Compound; Symmetry; Theory; Computed VBM–CBM gap [eV]; experiment
strontium osmium oxide Sr3OsO6; #2; r²SCAN; 0.0; -
barium phosphide Ba3P14; #14; r²SCAN; 2.0; -
cubic perovskite CsCdF3; #221; r²SCAN; 4.2; -
MgGeN2; #122; r²SCAN; 3.2; MgGeN2 (Pna21): band gap 4.28 eV (film, optical transmittance)
Hg2Ni2OF6; #227; r2SCAN+U; 1.1; -
SrMnSeO6; #149; r2SCAN+U; 2.9; -
iodide sodalite (Na4Al3Si3O12I); -; r²SCAN; 4.8; -
La4Ga6O15; Ima2; r²SCAN; 3.7; -